O₉Rb₆Te₂ (C2/c) by r2SCAN -> atomic volume 20.8 Å^3/atom
BiCuSe2 (Pnma) by r²SCAN+rVV10 -> atomic volume 24.6 Å^3/atom
AlGe₂La₂ (Immm) by r2SCAN -> atomic volume 24.6 Å^3/atom
AlCrLiO₇V (P1) by r²SCAN+U -> atomic volume 11.0 Å^3/atom
Zr3VSb5 (P63/mcm) by PBE -> atomic volume 22.5 Å^3/atom
CsHg3SbO6 (R-3) by r²SCAN+rVV10 -> atomic volume 22.4 Å^3/atom
KSrBiF6 (Imm2) by HSE06 -> atomic volume 16.6 Å^3/atom
K3MnO3Br (P63/m) by r2SCAN -> atomic volume 21.6 Å^3/atom
uranium monosilicide (Pnma) by r2SCAN -> atomic volume 22.0 Å^3/atom
CaCl₆Sn₂ (Amm2) by r²SCAN+rVV10 -> atomic volume 25.0 Å^3/atom
MnSnF6 (R-3) by r2SCAN -> atomic volume 14.4 Å^3/atom [lab value: volume 14.93 Å³/atom (diffraction)]
Co₂LaO₈Sr₃ (Amm2) by r²SCAN+U -> atomic volume 13.0 Å^3/atom
strontium disilicide (P6₃/mmc) by r2SCAN -> atomic volume 23.0 Å^3/atom [lab value: SrSi2 (P4132): volume 23.26 Å³/atom (diffraction)]
SrZnSbH (P3m1) by HSE06 -> atomic volume 21.5 Å^3/atom
AlC₂InV₄ (P6̄m2) by r2SCAN -> atomic volume 12.6 Å^3/atom
ClF₂V (P4₂/mnm) by r2SCAN -> atomic volume 14.9 Å^3/atom